| crystal | space group | case | theory | result | measured |
|---|---|---|---|---|---|
| rhombohedral Cu$_{2}$GaSr | R$\bar{3}$m | - | r2SCAN meta-GGA | a 4.238 Å; c-axis lattice parameter 16.04 Å; volumetric mass density 5.680 g cm⁻³; average distance from each atom to its closest neighbor 2.610 Å | a = 4.271, c = 15.925 Å (diffraction) |
| monoclinic AgHgPd$_{2}$ | C2/m | (010) in-plane biaxial strain of -1% | GGA-PBE | DOS at the Fermi level 0.502 states/eV per atom; energy difference ΔE with respect to the unstrained lattice 1.879 meV/atom; mean in-plane stress (negative in compression) -1.576 GPa | - |
| WVC2 | Pmm2 | +3% biaxial strain in the (001) plane | MACE-MPA-0 (machine-learned potential) | mean atomic volume 10.2 Å3/atom | - |
| trigonal N$_{2}$TaW | P3m1 | - | GGA-PBEsol | formation energy -0.49 eV per atom | - |
| trigonal MoSSe | P$\bar{3}$m1 | - | HSE06 hybrid DFT | calculated band gap 1.07 eV | MoSSe (Janus 1H monolayer, P3m1): optical gap = 1.75 eV (monolayer, 77 K, photoluminescence) |
| MoReTe4 | P-6m2 | - | DFT-LDA | electronic DOS in a window of about ±0.2 eV centered on the Fermi energy 0.680 states/eV per atom; maximum atom-resolved spin moment 0.075 μB; spin polarisation near the Fermi level 3.68 % | - |
| tetragonal Al$_{2}$O$_{6}$PbSr | P4/mmm | - | GGA-PBEsol | electronic DOS in a window of about ±0.2 eV centered on the Fermi energy 0.680 states/eV per atom | - |
| Mg2Cd2S3Se | Cmmm | -1% biaxial strain in the (010) plane | GGA-PBE | mean atomic volume 19.9 Å3/atom | - |
| trigonal CMoNNb | P3m1 | (0001) in-plane biaxial strain of -2.4% | AM05 | mean atomic volume 10.1 Å3/atom | - |
| tetragonal CaO$_{3}$SnZn | P4mm | P = 1 GPa | rev-vdW-DF2 | a 3.931 Å; c-axis lattice parameter 11.77 Å; volumetric mass density 4.971 g cm⁻³; average distance from each atom to its closest neighbor 2.129 Å; distance from calcium to the closest atom in its first coordination shell 2.265 Å; longest Ca–neighbour distance in the first coordination sphere 2.268 Å | - |
| monoclinic AuIn$_{3}$ | C2/m | (001) in-plane biaxial strain of -0.75% | GGA-PBEsol | a 6.134 Å; b-axis length 3.548 Å; c-axis lattice parameter 8.878 Å; volumetric mass density 9.611 g cm⁻³; average distance from each atom to its closest neighbor 2.877 Å; distance from indium to the closest atom in its first coordination shell 2.797 Å | - |
| trigonal AlCu$_{2}$InO$_{4}$ | P$\bar{3}$m1 | - | HSE03 | calculated smallest direct gap 2.912 eV | - |